DFT results

r2SCAN+rVV10 predicts that SrGa<sub>2</sub>Br<sub>4</sub> (#12) has a volume of 31.4 Å³ per atom.
DFT (r2SCAN) gives Ba<sub>3</sub>Pd<sub>4</sub>In<sub>2</sub> (#12) a volume of 27.2 Å³ per atom.
DFT (r2SCAN) predicts that BaMg2GaSi (I4mm) has a volume of 24.8 Å³ per atom.
DFT (r2SCAN) predicts that BaMg<sub>2</sub>Ag<sub>4</sub>Zn (#166) has a volume of 22.7 Å³ per atom.
DFT (r2SCAN) predicts that Sr6Mg7H26 (C2/m) has a volume of 11.8 Å³ per atom.
DFT (r2SCAN) predicts that ThCr<sub>2</sub>Ge<sub>2</sub> (#139) has a volume of 19.0 Å³ per atom.
DFT (r2SCAN) predicts that V5MnRu4 (P4/mmm) has a volume of 13.4 Å³ per atom.
DFT (r2SCAN) gives YVGe (#129) a volume of 19.4 Å³ per atom.
DFT (r2SCAN) gives LaAuS<sub>2</sub> (#57) a volume of 23.1 Å³ per atom.
r2SCAN+rVV10 gives LiAuI<sub>2</sub> (#166) a volume of 32.9 Å³ per atom.
r2SCAN+U gives Co2PaOsO8 (Cmmm) a volume of 11.7 Å³ per atom.
r2SCAN+rVV10 gives InBrF<sub>2</sub> (#12) a volume of 20.6 Å³ per atom.
DFT (r2SCAN) gives ordered NiGe<sub>0.5</sub>Si<sub>0.5</sub> (#11) a volume of 12.6 Å³ per atom.
DFT (r2SCAN) predicts that Y<sub>2</sub>ZrInN (#123) has a volume of 20.9 Å³ per atom.
r2SCAN+rVV10 predicts that PtSe<sub>2</sub>Cl<sub>2</sub> (#12) has a volume of 22.7 Å³ per atom.
DFT (r2SCAN) gives ordered CaNi<sub>2</sub>Sn<sub>1.5</sub>Ge<sub>0.5</sub> (#115) a volume of 18.8 Å³ per atom.
DFT (r2SCAN) predicts that scandium monosulfide (#194) has a volume of 18.0 Å³ per atom. In experiments on ScS (Fm-3m), the volume is 17.23 Å³/atom (diffraction).
DFT (r2SCAN) predicts that YFe<sub>6</sub>Ge<sub>6</sub> (#191) has a volume of 14.3 Å³ per atom.
r2SCAN+rVV10 predicts that KGaTe<sub>2</sub> (#15) has a volume of 35.0 Å³ per atom.
r2SCAN+rVV10 gives Cs2IrBrCl5 (I4mm) a volume of 29.4 Å³ per atom.
r2SCAN+rVV10 gives BaUP2S8 (P42/mbc) a volume of 25.4 Å³ per atom.
DFT (r2SCAN) predicts that Cu<sub>2</sub>FeGeS<sub>4</sub> (#82) has a volume of 18.4 Å³ per atom. Experiment gives Cu2FeGeS4 (I-42m) a volume of 18.63 Å³/atom (diffraction).
DFT (r2SCAN) predicts that Fe<sub>5</sub>ZnAl<sub>2</sub> (#139) has a volume of 12.4 Å³ per atom.
DFT (r2SCAN) predicts that BaIn2Sn4 (Cmmm) has a volume of 30.8 Å³ per atom.
DFT (r2SCAN) predicts that Ce<sub>2</sub>AcPt<sub>4</sub> (#71) has a volume of 24.1 Å³ per atom.
DFT (r2SCAN) gives V<sub>11</sub>Ge<sub>8</sub> (#62) a volume of 14.1 Å³ per atom.
DFT (r2SCAN) gives Tl<sub>3</sub>NbBr<sub>2</sub>F<sub>6</sub> (#164) a volume of 22.7 Å³ per atom.
DFT (r2SCAN) predicts that Mg<sub>5</sub>In<sub>6</sub> (#12) has a volume of 23.9 Å³ per atom.
r2SCAN+U predicts that Ag<sub>3</sub>Ni<sub>2</sub>F<sub>7</sub> (#139) has a volume of 12.9 Å³ per atom.
DFT (r2SCAN) predicts that Ir<sub>2</sub>InSi (#10) has a volume of 15.2 Å³ per atom.
DFT (r2SCAN) predicts that Ti<sub>5</sub>In<sub>2</sub>Si<sub>2</sub> (#64) has a volume of 17.5 Å³ per atom.
r2SCAN+rVV10 predicts that LaIrIn<sub>2</sub>Bi (#123) has a volume of 28.7 Å³ per atom.